{"compound": "hexagonal tantalum(III) nitride", "space_group": "P6_3/mmc, no. 194", "system": "at 1.5 GPa", "method": "DFT-r2SCAN", "volume per atom [Å3/atom]": 11, "experiment": "TaN (P63/mmc) at ambient pressure: volume 9.89 Å³/atom (diffraction)"}
{"compound": "orthorhombic Ag2ZnSnS2Te2", "space_group": "Ama2, no. 40", "method": "BEEF-vdW", "remark": "doubtful: it includes the strain energy of another functional's geometry", "ΔE vs. Fmm2 order [meV atom⁻¹]": 50.06}
{"compound": "rhombohedral TiNb5Si3", "space_group": "R3, no. 146", "method": "PET-OMat-S (machine-learned potential)", "lowest zone-centre optic mode frequency (negative when imaginary) [cm⁻¹]": 116.4}
{"compound": "LiMgLa2Ru2Si4", "space_group": "C222", "method": "HSEsol", "calculated band gap [eV]": 0.0}